Formula	Space group	Case	Theory	Remark	Result	experiment
ordered Hf$_{0.5}$Ti$_{0.5}$Si	Pmc2$_1$, orthorhombic	-2.4% uniaxial strain along [100]	optB88-vdW	-	density of states within about 0.2 eV of the Fermi energy 0.303 states/eV per atom	-
ordered WZrS$_{1.5}$Se$_{2.5}$	P3m1, trigonal	-	GFN1-xTB (tight binding)	doubtful: it relaxed to a cell whose proportions differ from the given one's by over 8%; without LO-TO splitting	maximum zone-center phonon frequency (no LO-TO splitting) 375 1/cm	-
ordered Mg$_{0.5}$Zn$_{0.5}$Si$_{0.5}$Ge$_{0.5}$O$_3$	R3, rhombohedral	+1.5% biaxial strain in the (0001) plane	PBE	-	calculated energy band gap 3.14 eV	-
Tl3ClBr2	P-6m2	-1.2% biaxial strain in the (0001) plane	rSCAN	-	hole eff. mass (directional harmonic avg.) 0.434 m_0	-
ordered In$_{0.5}$Ga$_{0.5}$Se	P3m1, trigonal	-	PET-OMAD-S+D3(BJ) (machine-learned potential)	-	cell volume per atom 25.1 Å3/atom	-
carbon dioxide (CO$_2$)	C2, monoclinic	-	PBEsol	without LO-TO splitting	maximum zone-center phonon frequency (no LO-TO splitting) 1291 1/cm	CO2 (alpha-CO2 (cubic), Pa-3): highest zone-centre phonon 2344 cm⁻¹ (film, 65 K, infrared transmission spectroscopy)
NbV$_2$TiO$_8$	Pm, monoclinic	-	PW91	-	magnetization M 0.21 μ_B/atom	-
18R-ZnS	R3m	-	PBE	-	calculated lowest direct band-gap energy E$_{dir}$ 2.034 eV	ZnS (sphalerite, F-43m): band gap 3.8 eV (p-type)
tetragonal zirconium(IV) oxide	-	-0.5% uniaxial strain along [110]	PBE	-	calculated lowest direct band-gap energy E$_{dir}$ 4.128 eV	ZrO2 (tetragonal, P42/nmc): smallest direct gap 5.87 eV (film, nanostructure, 5 nm layers in Al2O3 nanolaminate, Al2O3 absorption subtracted, optical transmission and reflection)
NiPtCoMn	Pmmm, orthorhombic	-	vdW-DF2	-	ΔH$_f$ -0.18 eV atom⁻¹	-
Bi$_2$PrO$_4$I	P4/mmm, tetragonal	at 16 GPa	PBEsol	-	calculated energy band gap 0.00 eV	-
Sn$_3$WTe$_8$	P-6m2, hexagonal	-	optB86b-vdW	-	calculated energy band gap 0.00 eV	-
ordered Cd$_{0.5}$Zn$_{0.5}$S$_{0.5}$Se$_{0.5}$	Pmm2, orthorhombic	+1.6% biaxial strain in the (001) plane	PBE	-	d$_{max}$ from S to its first coordination shell 2.575 Å; out-of-plane strain ε$_⊥$ for the (001) orientation -2.016 %	-
ReMo$_3$S$_4$Se$_4$	P-6m2, hexagonal	-	LDA	-	density of states within about 0.4 eV of the Fermi energy 0.249 states/eV per atom; spin polarisation near the Fermi level 8.02 %; largest local spin magnetic moment μ$_{spin}$ 0.234 Bohr magnetons	-
BiVBr6	-	sheet, +2% uniaxial strain along a shortest lattice vector	PBEsol	-	CBM depth below vacuum 5.44 eV	-
MnFe2Al	I4/mmm	-	PET-OMat-S (machine-learned potential)	-	cell volume per atom 11.5 Å3/atom	-
Hf$_2$ZrSSe$_5$	P3m1, trigonal	-	r2SCAN+rVV10	-	lowest optical phonon frequency at Γ (imaginary shown as negative) 18.27 1/cm	-
yttrium orthotantalate (YTaO$_4$)	P2$_1$/c, monoclinic	-	GW (G0W0 from PBE)	-	calculated lowest direct band-gap energy E$_{dir}$ 4.161 eV	YTaO4 (C2/c): band gap 5.0 eV (transmittance)
FeB-type titanium monosilicide	Pnma, orthorhombic	-	r²SCAN	-	cell volume per atom 14.7 Å3/atom	-
2H-SiC	P63mc	+1.5% shear strain between [1-100] and [0001]	PBEsol	-	calculated lowest direct band-gap energy E$_{dir}$ 3.848 eV	unstrained SiC (3C, F-43m): smallest direct gap 6.0 eV (298 K)
ordered Ge$_{0.2}$Si$_{0.8}$C	I-4m2, tetragonal	-1.2% uniaxial strain along [110]	WC	doubtful: it includes the strain energy of another functional's geometry	strain energy 1.915 meV/atom	-
HfZr2Si3C6	P31m	-	RPBE	doubtful	hole eff. mass (directional harmonic avg.) 0.375 m_0	-
ordered HgS$_{0.75}$Te$_{0.25}$	Cm, monoclinic	-	PBE	-	cell volume per atom 29.6 Å3/atom	-
Li$_2$NCl	P-6m2, hexagonal	-	SCAN	-	calculated energy band gap 0.00 eV	-